DFT results

Sc-doped layered hexagonal AlN (8.33% of cation sites, layers held flat), ε_xx = ε_yy = +2% referred to the wurtzite phase's (0001) plane, one SQS realization, Al₄₄Sc₄N₄₈ by LDA (remark: not checked against measurements) → unit-cell dimension a 3.188 Å, c-axis lattice parameter 4.274 Å
wurtzite AlN alloyed with Zn and Si at 8.33% and 8.33% of the cation sites, respectively, stress-free, Al₄₀Zn₄Si₄N₄₈ SQS supercell, one configuration by r²SCAN+rVV10 (remark: not checked against measurements) → unit-cell dimension a 3.101 Å, c-axis lattice parameter 4.988 Å
BaSnO₃ in its perovskite form, epitaxial (111) film, -2% in-plane biaxial strain, C2/c symmetry, axes a_pc ≤ b_pc ≤ c_pc by PBEsol (remark: not checked against measurements; its symmetry isn't settled) → length of lattice vector a 4.084 Å, cell length b 4.084 Å, c-axis lattice constant 4.094 Å, formula-unit volume 68.24 Å^3, mean bridging-anion bond angle between neighbouring octahedra 172.9 °, maximum absolute deviation of the lattice angles α, β, γ from 90° 1.4 °
Ruddlesden-Popper phase Ca₃Hf₂O₇, (001) film at 0% biaxial strain, space group Cmc21, the ideal Ruddlesden-Popper cell's axes a ≤ b by PBEsol (remark: not checked against measurements) → length of lattice vector a 4.002 Å, cell length b 4.002 Å, c-axis lattice constant 19.703 Å, formula-unit volume 157.77 Å^3, mean bridging-anion bond angle between neighbouring octahedra 146.9 °
B1-SrO/B1-BaO (111) superlattice, 2/1 cation-plane sequence, zero-stress P-3m1 structure, pseudocubic axis convention a ≤ b ≤ c by PBEsol (remark: not checked against measurements) → length of lattice vector a 5.247 Å, cell length b 5.247 Å, c-axis lattice constant 5.247 Å, formula-unit volume 36.12 Å^3, maximum absolute deviation of the lattice angles α, β, γ from 90° 0.2 °
wurtzite Al₀.₇₅Sc₀.₂₅N with 8.33% Gd on the cation sublattice, stress-free, Al₃₂Sc₁₂Gd₄N₄₈ SQS supercell, one configuration by r²SCAN+rVV10 (remark: not checked against measurements) → unit-cell dimension a 3.285 Å, c-axis lattice parameter 5.051 Å
polar orthorhombic (Pca21) HfO2 with Sm on 18.8% of the cation sites and compensating vacancies on 4.69% of the O sites, stress-free, one quasi-random Hf26Sm6O61 cell by LDA (remark: not checked against measurements; the polar phase is strongly distorted) → unit-cell dimension a 5.180 Å, b-axis length 5.076 Å, c-axis lattice parameter 5.095 Å
ZrO₂:(La,Mo) in the polar Pca2₁ phase, on 6.25% and 3.12% of cation sites respectively, stress-free, Zr₂₉La₂MoO₆₄ SQS supercell, one configuration by LDA (remark: not checked against measurements) → unit-cell dimension a 5.238 Å, b-axis length 5.056 Å, c-axis lattice parameter 5.067 Å
wurtzite AlN alloyed with Zn and Ti at 12.5% and 12.5% of the cation sites, respectively, stress-free, Al₃₆Zn₆Ti₆N₄₈ SQS supercell, one configuration by r2SCAN (remark: not checked against measurements) → unit-cell dimension a 3.157 Å, c-axis lattice parameter 5.012 Å
LaErO₃ in its perovskite form, Pnma phase, no external stress, a ≤ b ≤ c in pseudocubic notation by PBEsol → length of lattice vector a 4.178 Å, cell length b 4.178 Å, c-axis lattice constant 4.194 Å, formula-unit volume 73.18 Å^3
scandium trialuminide [Pm-3m], L12 structure by RPBE → length of lattice vector a 4.136 Å; vs measured: a = 4.103 Å (L12 ordered cubic, 300 K)
wurtzite ZnO with Ca on 41.7% of the cation sites, stress-free, one quasi-random Zn28Ca20O48 cell by LDA (remark: not checked against measurements) → unit-cell dimension a 3.456 Å, c-axis lattice parameter 5.045 Å
SrPdAs [P6₃/mmc] by r2SCAN → length of lattice vector a 4.285 Å, c-axis lattice parameter 8.946 Å; vs measured: a = 4.242, c = 9.01 Å (295 K, powder XRD)
indium mononitride by r2SCAN → length of lattice vector a 3.552 Å, c-axis lattice parameter 5.729 Å; vs measured: a = 3.533, c = 5.692 Å
rutile TiO2 with 2 Al for Ti and 1 O vacancy in 8 formula units, lowest arrangement found, (100) film at -2% biaxial strain, space group P1, the ideal rutile cell's axes by r²SCAN+rVV10 (remark: not checked against measurements) → length of lattice vector a 4.642 Å, cell length b 4.444 Å, c-axis lattice constant 2.895 Å, formula-unit volume 29.84 Å^3, maximum absolute deviation of the lattice angles α, β, γ from 90° 1.6 °
Y₅Ni₂Bi [I4/mcm] by r2SCAN → length of lattice vector a 7.724 Å, c-axis lattice parameter 13.436 Å